WTe<sub>2</sub>, two-dimensional structure by HSE06@PBE => conduction band minimum below the vacuum level 3.09 eV
6H-GeC [P63mc], started as P63mc (form 1) by PET-MAD-S 1.6+D3(BJ) (machine-learned potential) => speed of sound (shear waves, polycrystal) 5.037 km s⁻¹, Debye temperature derived from elastic moduli 725.5 K
Ni<sub>4</sub>TiSiO<sub>8</sub> [F-43m], uniaxially strained by +1.6% along [001] by rigid-ion Morse (force field) => volume 10.1 Å³/atom
sarcopside Fe<sub>3</sub>P<sub>2</sub>O<sub>8</sub> [P2<sub>1</sub>/c] by PBE+U => formation energy per atom -2.31 eV per atom
K<sub>3</sub>TaSb<sub>2</sub>O<sub>9</sub> [P-3m1] by MACE-MPA-0+D3(BJ) (machine-learned potential) => bulk modulus B 158 GPa
AgAl [P-6m2] by PBEsol => DOS within ~0.2 eV of E<sub>F</sub> 0.231 states/eV per atom, average electron speed at the Fermi level 10.16 10⁵ m/s
PbO, sheet by PW91 => conduction band minimum below the vacuum level 2.13 eV
W4S3Se5 [Cm], Cm order with 55% unlike pairs by PBE0@PBE => theoretical band gap E<sub>g</sub> 2.07 eV
BiSbS<sub>3</sub> [Cm] by LDA (remark: doubtful: it includes the strain energy of another functional's geometry) => formation energy per atom -0.37 eV per atom
BeZn<sub>3</sub>S<sub>4</sub> [P3m1] by PBEsol => wavenumber of the lowest-lying optical phonon at the Brillouin zone centre (negative if imaginary) 54.81 1/cm
InGaS2 [P-3m1] by PBE+D3(BJ) (remark: doubtful) => ⟨ε<sub>∞</sub>⟩ 6.817, static refractive index n(0) averaged over directions 2.611
TaMoSe<sub>4</sub> [Pm] by LDA => DOS within ~0.2 eV of E<sub>F</sub> 0.553 states/eV per atom
hcp Al by PBEsol => DOS within ~0.2 eV of E<sub>F</sub> 0.410 states/eV per atom
Al4S3Se3 [P2/m], +1.5% uniaxial strain along [100], other dimensions held by HSE06@PBE => theoretical E<sub>g</sub> (direct) 1.405 eV
t-BaSnF4, uniaxial strain ε = +3% along [110] by PBE+D3(BJ) => theoretical E<sub>g</sub> (direct) 3.391 eV
RuWMo<sub>2</sub> [Fm-3m] by PBE => volume 15.5 Å³/atom
InGa<sub>5</sub>As<sub>3</sub>Sb<sub>3</sub> [Cm] by PET-OMat-S (machine-learned potential) => formation energy per atom -0.19 eV per atom
CdTiH<sub>3</sub>F<sub>3</sub> [Pmmm], +2.4% strain along the [010] axis, no transverse cell relaxation by SevenNet-0 (machine-learned potential) => E<sub>strain</sub> 4.795 meV/atom, axial stress under uniaxial loading (tensile positive) 3.450 GPa
Ti4CrN3 [P63/mmc] by PET-OMat-S (machine-learned potential) => Voigt–Reuss–Hill shear modulus 96.29 GPa, Hill Young's modulus E<sub>H</sub> 250.4 GPa, elastic stiffness coefficient c<sub>11</sub> 342.8 GPa, elastic stiffness coefficient c<sub>12</sub> 129.4 GPa, elastic stiffness coefficient c<sub>13</sub> 131.3 GPa, elastic stiffness coefficient c<sub>33</sub> 416.1 GPa
InN [F-43m], -4.5% (001) biaxial strain, out-of-plane dimension fixed by PET-OMAD-S+D3(BJ) (machine-learned potential) => E<sub>strain</sub> 62.94 meV/atom, average in-plane stress (tensile positive) -16.28 GPa
CdSc<sub>2</sub>S<sub>4</sub> [I-4] by LDA => ρ<sub>calc</sub> 3.200 g/cc, mean distance to the closest neighbouring atom 2.426 angstrom, unit cell dimension a 5.544 angstrom, c-axis lattice parameter 11.16 angstrom, ⟨d⟩ from the Sc site to its 4 NNs 2.414 angstrom
RuVCN [P3m1] by r2SCAN => volume 9.3 Å³/atom
In<sub>6</sub>Se<sub>7</sub> [P2<sub>1</sub>/m] by r2SCAN => volume 26.4 Å³/atom; vs experimental value: In6Se7 (P21): volume 25.55 Å³/atom (diffraction)
vacancy-ordered double perovskite Rb<sub>2</sub>SnBr<sub>6</sub> [Fm-3m] by PBE => ρ<sub>calc</sub> 3.839 g/cc, mean distance to the closest neighbouring atom 2.926 angstrom, unit cell dimension a 11.00 angstrom, ⟨d⟩ from the Sn site to its 6 NNs 2.651 angstrom; vs experimental value: a = 10.64 Å